{"compound": "triclinic Sr₂NbMoO₆", "space_group": "P1̄, #2", "method": "HSE06", "theoretical band-gap energy [eV]": 1.24}
{"compound": "rhombohedral LiPbF₃", "space_group": "R3̄, #148", "method": "HSE06", "theoretical band-gap energy [eV]": 4.66}
{"compound": "hexagonal La₉Ni", "space_group": "P6̄m2, #187", "method": "PBE", "theoretical band-gap energy [eV]": 0.00}
{"compound": "RbGe3AsS5", "space_group": "C2", "method": "HSE06", "theoretical band-gap energy [eV]": 1.99}
{"compound": "CaBe2Ge2-type YIr₂Si₂", "method": "r²SCAN+rVV10", "theoretical band-gap energy [eV]": 0.00, "lab value": "band gap 0 eV (a metal, no gap)"}
{"compound": "orthorhombic Ra₂CdAs₂", "space_group": "Pnma, #62", "method": "r²SCAN+rVV10", "theoretical band-gap energy [eV]": 0.39}
{"compound": "CaY2Pt", "space_group": "Pnma", "method": "PBE", "theoretical band-gap energy [eV]": 0.00}
{"compound": "tetragonal RhNbO₄", "space_group": "I4₁md, #109", "system": "start: r²SCAN", "method": "GW (G0W0@r²SCAN)", "theoretical band-gap energy [eV]": 1.94}
{"compound": "Ag5Fe3Al2Se10", "space_group": "Pm", "method": "r2SCAN", "theoretical band-gap energy [eV]": 0.75}
{"compound": "tetragonal lanthanum copper oxyselenide (LaCuOSe)", "space_group": "P4/nmm, #129", "method": "HSE06", "theoretical band-gap energy [eV]": 2.68, "lab value": "band gap 2.8 eV (ZrCuSiAs type)"}
{"compound": "hexagonal Y₂Cu₂GaGe", "space_group": "P6̄m2, #187", "method": "r2SCAN", "theoretical band-gap energy [eV]": 0.00}
{"compound": "rhombohedral lithium metaborate (LiBO₂)", "space_group": "R3, #146", "method": "r²SCANh", "theoretical band-gap energy [eV]": 6.44, "lab value": "LiBO2 (P21/c): optical gap 7.56 eV (vacuum-UV transmission cutoff)"}